## ordered CaGa₀.₅Al₀.₅ (Cmcm, #63)
MS-B86bl results
average volume per atom: 25.8 Å^3/atom

## SnSi₂Ge₃ (I4̄m2, #119)
LC-ωPBE results
computed E_g: 5.08 eV

## barium arsenide (P3̄m1, #164)
v2-sregTM results
computed E_g: 0.42 eV

## Fe₃MoAl₂ (P3m1, #156)
HSE06 results
average volume per atom: 13.7 Å^3/atom

## Li₃LaP₂ (P3̄m1, #164)
TASK results
computed E_g: 1.32 eV

## RaB2H6 (R3m)
PBEsol+SOC results
computed minimum direct band gap: 3.850 eV

## KCoO2 (P4/nmm), +2% biaxial strain in the (001) plane, other dimensions held
HSE06 results
remark: not the ground state
computed E_g: 2.89 eV

## ordered ZrAgGa₀.₅Al₀.₅ (P6̄m2, #187)
HSE06 results
computed E_g: 0.00 eV

## ZrGe₃Si₂N₈ (R3̄m, #166)
PBEsol results
remark: doubtful
harmonic mean of the directional hole effective masses: 0.954 m_e

## ordered CeCoSi₂.₅Ge₀.₅ (Amm2, #38)
PBEsol results
ΔE_f: -0.75 eV atom⁻¹

## Au5Cu (P-3m1)
PET-MAD-S 1.6 (machine-learned potential) results
average volume per atom: 16.9 Å^3/atom

## Heusler TiFe2Sn (Fm-3m)
LDA results
average volume per atom: 12.9 Å^3/atom
observed: volume = 14.01 Å³/atom (diffraction)